{"compound": "monazite-type LaAsO4", "space_group": "P21/c", "method": "DFT-r2SCAN", "modulus of rigidity (G) [GPa]": 47, "modulus of elasticity [GPa]": 123}
{"compound": "CP2Sc4", "space_group": "#55", "method": "DFT-r2SCAN", "modulus of rigidity (G) [GPa]": 67, "modulus of elasticity [GPa]": 165}
{"compound": "CoO2", "space_group": "#12", "method": "r2SCAN+U", "modulus of rigidity (G) [GPa]": 50, "modulus of elasticity [GPa]": 133}
{"compound": "Ti3Al", "space_group": "P63/mmc", "experimental value": "shear modulus = 59 GPa, Young's modulus = 145 GPa (polycrystal, 298 K, stoichiometric binary)", "method": "r2SCAN+rVV10", "modulus of rigidity (G) [GPa]": 66, "modulus of elasticity [GPa]": 167}
{"compound": "Mn3O12P3Sr", "space_group": "#74", "method": "r2SCAN+U", "modulus of rigidity (G) [GPa]": 50, "modulus of elasticity [GPa]": 129}
{"compound": "Li2MgGeTe4", "space_group": "I-42m", "method": "DFT-r2SCAN", "modulus of rigidity (G) [GPa]": 12, "modulus of elasticity [GPa]": 31}
{"compound": "CaCuIn2", "space_group": "#63", "method": "DFT-r2SCAN", "modulus of rigidity (G) [GPa]": 36, "modulus of elasticity [GPa]": 90}
{"compound": "C4FeLu2", "space_group": "#72", "method": "r2SCAN+rVV10", "modulus of rigidity (G) [GPa]": 77, "modulus of elasticity [GPa]": 201}
{"compound": "Hf2RuTc", "space_group": "#225", "method": "DFT-r2SCAN", "modulus of rigidity (G) [GPa]": 100, "modulus of elasticity [GPa]": 258}
{"compound": "LiPd7", "space_group": "Fm-3m", "method": "DFT-r2SCAN", "modulus of rigidity (G) [GPa]": 58, "modulus of elasticity [GPa]": 155}
{"compound": "B20 CoSi", "space_group": "#198", "method": "r2SCAN+rVV10", "modulus of rigidity (G) [GPa]": 135, "modulus of elasticity [GPa]": 344}
{"compound": "ordered LiBr0.5Cl0.5", "space_group": "#123", "method": "DFT-r2SCAN", "modulus of rigidity (G) [GPa]": 21, "modulus of elasticity [GPa]": 51}
{"compound": "MgO6SnTe", "space_group": "#163", "method": "DFT-r2SCAN", "modulus of rigidity (G) [GPa]": 68, "modulus of elasticity [GPa]": 173}
{"compound": "Ba15FeP48", "space_group": "P1", "method": "r2SCAN+rVV10", "modulus of rigidity (G) [GPa]": 25, "modulus of elasticity [GPa]": 63}
{"compound": "TcBe4Cd3Sn8P16", "space_group": "I-4", "method": "DFT-r2SCAN", "modulus of rigidity (G) [GPa]": 35, "modulus of elasticity [GPa]": 91}
{"compound": "NbW", "space_group": "Cmmm", "method": "DFT-r2SCAN", "modulus of rigidity (G) [GPa]": 77, "modulus of elasticity [GPa]": 210}
{"compound": "BaRh5Sb3", "space_group": "Cmcm", "method": "DFT-r2SCAN", "modulus of rigidity (G) [GPa]": 46, "modulus of elasticity [GPa]": 124}
{"compound": "NbRe2Ti", "space_group": "#225", "method": "DFT-r2SCAN", "modulus of rigidity (G) [GPa]": 119, "modulus of elasticity [GPa]": 309}
{"compound": "Hf3N4Ta", "space_group": "#221", "method": "DFT-r2SCAN", "modulus of rigidity (G) [GPa]": 158, "modulus of elasticity [GPa]": 404}
{"compound": "TcIr", "space_group": "P-6m2", "method": "DFT-r2SCAN", "modulus of rigidity (G) [GPa]": 210, "modulus of elasticity [GPa]": 527}
{"compound": "La2Ni", "space_group": "#12", "method": "DFT-r2SCAN", "modulus of rigidity (G) [GPa]": 12, "modulus of elasticity [GPa]": 32}
{"compound": "Mg2S3Zn", "space_group": "#9", "method": "r2SCAN+rVV10", "modulus of rigidity (G) [GPa]": 24, "modulus of elasticity [GPa]": 64}
{"compound": "O13Ti8", "space_group": "#148", "method": "r2SCAN+U+rVV10", "modulus of rigidity (G) [GPa]": 66, "modulus of elasticity [GPa]": 175}
{"compound": "C3TaZr2", "space_group": "#62", "method": "DFT-r2SCAN", "modulus of rigidity (G) [GPa]": 201, "modulus of elasticity [GPa]": 481}